1. In2Ga2AlAs5 (space group R3m), (11-20) slab, 8.3 Å film: AM05 valence band maximum below the vacuum level 4.9 eV
2. ordered Hf0.5Ti0.5O2 (space group P21212), (010) slab, 10.1 Å film: PBE calculated direct gap E_g,dir 2.879 eV
3. BaCaSn2O6 (space group Fm-3m): vdW-DF2 Debye temperature from elastic constants 497.8 K
4. NiTeSe (space group P3m1), (11-20) slab, 9.3 Å film: revPBE specific surface energy 0.6 J m⁻²
5. ordered Ta0.5Nb0.5C (space group R-3m), (11-20) slab, 9.5 Å film: PBE specific surface energy 3.1 J m⁻²
6. wurtzite mercury(II) telluride, (10-10) slab, 4.0 Å film: PBEsol electron affinity 4.0 eV [measured: HgTe (F-43m): electron affinity 5.5 eV]
7. ordered GaSe0.75S0.25 (space group R3m), neutral antisite gallium on the selenium sublattice (site 2 of 3), 32-atom cell: PBE+D3(BJ) (remark: doubtful: the moment doesn't fit the electron count, so bands are partly filled on this k-mesh) net spin magnetisation per cell 0.630 μB, maximum spin magnetic moment on a single atom 0.093 μB
8. GeCu2O4 (space group I-42m), (101) slab, 4.1 Å film: MACE-MPA-0 (machine-learned potential) specific surface energy 0.4 J m⁻²
9. antifluorite dipotassium selenide, (111) slab, 17.2 Å film: PBE+D3 (remark: doubtful: it includes the strain energy of another functional's geometry) specific surface energy 0.2 J m⁻²
10. NiAs-type CrSb (space group P63/mmc): PBE volume 20 Å³/atom [measured: volume 19.88 Å³/atom (diffraction)]
11. HfNb3C2N2 (space group P-6m2), oxygen dopant on a nitrogen site, 1 in 8: PBE a 3.088 Å, lattice parameter c 10.92 Å, average distance from the dopant site to its 6 nearest neighbors 2.301 Å, volume change per atom 0.210 %
12. HfNb3C4 (space group R-3m), neutral Nb vacancy (site 1 of 2), 32-atom cell, from the pure elements: PBEsol formation energy E_f 6.2 eV
13. YLuO3 (space group P3m1), (11-20) surface, 7.3 Å film: HSE06@PBE calculated direct gap E_g,dir 4.405 eV
14. LaYAl2O6 (space group R32), barium dopant on an yttrium site, 1 in 4: PBE (remark: doubtful) ΔE_sub 4.3 eV
15. TaSSe (space group P63mc), neutral hydrogen interstitial, 24-atom cell, from the pure elements: rev-vdW-DF2 (remark: doubtful: it includes the strain energy of another functional's geometry) formation energy E_f 0.6 eV
16. Ti3CN2 (space group P-3m1): GFN1-xTB (tight binding) bulk modulus 246 GPa
17. Ga2ScInO6 (space group R3): PBE volume 11 Å³/atom
18. ordered Ga1.5Al0.5O3 (space group Cm), nitrogen dopant on an oxygen site (site 2 of 6), 1 in 18: PBE ΔE_sub 4.3 eV
19. cobalt metal (Co), (111)-cut slab, about 8 Å thick, with Ru for the outermost Co: PBE+rVV10L work function 5.3 eV
20. FeCo2Pd2 (space group C2/m): EAM (force field) G_VRH 50.05 GPa, Young's modulus (Voigt–Reuss–Hill average) 137.4 GPa, polycrystalline Poisson's ratio ν (Hill average) 0.372, polycrystalline longitudinal elastic wave velocity v_l 4.961 km s⁻¹, transverse sound velocity v_t of the polycrystalline aggregate 2.237 km s⁻¹, Debye temperature from elastic constants 320.8 K
21. WSiC2 (space group P3m1), indium dopant on a tungsten site (site 1 of 2), 1 in 8: PBEsol ΔE_sub 1.7 eV
22. YIrC2 (space group Amm2), (110) surface, 8.5 Å film: optB88-vdW (remark: doubtful: it includes the strain energy of another functional's geometry) specific surface energy 1.5 J m⁻²
23. Mg2CdZnS4 (space group R-3m), (11-20) slab, 5.5 Å film: PBEsol work function 4.7 eV
24. Cu4Zn (space group I4/m), (110) slab, 12.3 Å film: revPBE work function 3.8 eV
25. Ga3SeS2 (space group C2/m): PBEsol+D3 (remark: doubtful: it includes the strain energy of another functional's geometry) formation energy -0.7 eV atom⁻¹
26. L21 ScCu2In: PBEsol a 6.308 Å, volumetric mass density 7.591 g/cm³, nearest-neighbor distance averaged over all atoms 2.731 Å, smallest interatomic separation 2.731 Å [measured: a = 6.362 Å (MnCu2Al type)]
27. PbFCl-type zirconium oxide sulfide, (100) slab, 9.0 Å film: PBE nearest-neighbor distance averaged over all atoms 2.303 Å, distance between the top and bottom atomic planes of the slab 8.628 Å, smallest interatomic separation 2.019 Å
28. ordered Hf0.5Ti0.5H (space group Pm): vdW-DF-cx electronic DOS in a window of about ±0.4 eV centered on the Fermi energy 0.556 states/eV per atom
29. MgPt2Al (space group P21): WC electronic DOS in a window of about ±0.2 eV centered on the Fermi energy 0.406 states/eV per atom
30. Mg2HgZn2Te5 (space group R3m), (11-20) surface, 9.1 Å film: PBE specific surface energy 0.2 J m⁻²
31. WTiO4 (space group Cmmm), (010) slab, 13.7 Å film: LDA work function 5.2 eV
32. FePbGeTaO6 (space group F-43m): PBEsol electronic DOS in a window of about ±0.4 eV centered on the Fermi energy 0.289 states/eV per atom, degree of spin polarisation around E_F -10.22 %, maximum spin magnetic moment on a single atom 3.553 μB